First-principles data

SevenNet-0 (machine-learned potential) run on Ta2CuCS2 in P3m1 finished: elastic stiffness coefficient c44 = 32.62 GPa, isotropic Poisson ratio (VRH) = 0.376, longitudinal sound velocity vl (polycrystalline) = 4.638 km/s, isotropic aggregate VS = 2.069 km/s, Debye temperature from elastic constants = 283.7 K
DFT-HSE06 run on LiS (dilithium disulfide) in P6_3/mmc, (0001) biaxial strain, ε = +3% finished: a = 4.081 Å, cell length c = 9.541 Å, crystallographic density Dx = 1.882 g cm⁻³, ⟨dNN⟩ = 2.383 Å, shortest bond length from Li to its first coordination sphere = 2.584 Å, longest Li–X distance (X = first-shell neighbor) = 2.703 Å
BEEF-vdW run on TlHCl2 in P2_1/m (remark: doubtful: it relaxed to a cell whose proportions differ from the given one's by over 8%) finished: electron effective mass = 0.74 m_0
r2SCAN+D3(BJ) run on GeAsSe in Pnna, +2.25% biaxial strain in the (001) plane finished: cell volume per atom = 26.2 Å3/atom [expt.: unstrained GeAsSe (Pnna): volume = 24.94 Å³/atom (diffraction)]
HSEsol run on Sc2Se3 (scandium sesquiselenide) in Fddd, +2% (001) biaxial strain, out-of-plane dimension fixed finished: theoretical E_gap = 1.48 eV [expt.: unstrained Sc2Se3 (Fddd): band gap = 2.13 eV]
DFT-r2SCAN run on Cs3SO4Br in P-43m finished: electron effective mass = 0.49 m_0
PET-OMat-S (machine-learned potential) run on CrFe5In2 in I4/mmm (remark: without LO-TO splitting) finished: top zone-centre optical mode = 252 cm⁻¹
TASK run on HfS2 (hafnium(IV) sulfide) in P4_2/nmc finished: electron effective mass = 0.51 m_0
r2SCAN+rVV10 run on COS in R3m, +2% biaxial strain in the (10-10) plane finished: electron effective mass = 1.62 m_0
DFT-r2SCAN run on Pt6FeIr in P-3m1 finished: cell volume per atom = 15.0 Å3/atom
SevenNet-0 (machine-learned potential) run on Hf3SiO in Cmcm finished: cell volume per atom = 16.0 Å3/atom
PET-OMat-S (machine-learned potential) run on In3Al2P5 in C2/m, +1.2% biaxial strain in the (001) plane finished: cell volume per atom = 19.4 Å3/atom
DFT-r2SCAN run on GeSi4C2 in R3m finished: theoretical E_gap = 0.00 eV
DFT-HSE06 run on Ni3Cd in Pmm2, constrained to the Ni3Ag lattice finished: theoretical E_gap = 0.00 eV
r2SCAN+rVV10 run on Sc3Hf2TaPt6 in Cmmm finished: cell volume per atom = 17.6 Å3/atom
GFN1-xTB (tight binding) run on B2PAs in R3m, -1.2% biaxial strain in the (10-10) plane finished: electron effective mass = 0.40 m_0
DFT-HSE06 run on UGa in Cmmm, input structure: Cmmm, No. 65 (remark: doubtful) finished: formation enthalpy = -0.14 eV/atom
HSE06+D3(BJ) run on Hf4Ni4BiSb3 in P21/m finished: density of states within about 0.4 eV of the Fermi energy = 0.444 states/eV per atom
MS1 run on Sc5PtAg4 in P4/mmm (remark: doubtful) finished: density of states within about 0.2 eV of the Fermi energy = 0.691 states/eV per atom
DFT-r2SCAN run on VTaS4 in Pnc2 finished: cell volume per atom = 18.3 Å3/atom
DFT-r2SCAN run on antiperovskite Ti3AlC finished: theoretical E_gap = 0.00 eV
PET-MAD-S 1.6 (machine-learned potential) run on In3B2As4Sb in Cm finished: softest optical mode frequency at q = 0 (negative if unstable) = 47.54 cm⁻¹
r2SCAN+D3(BJ) run on SiP (silicon monophosphide) in P6_3mc finished: density of states within about 0.2 eV of the Fermi energy = 0.274 states/eV per atom, mean Fermi speed = 8.068 10⁵ m/s, energy relative to the Cmc21 phase = 227.0 meV/atom
DFT (LDA) run on Ti2SnSe6 in P-31m finished: theoretical E_gap = 0.00 eV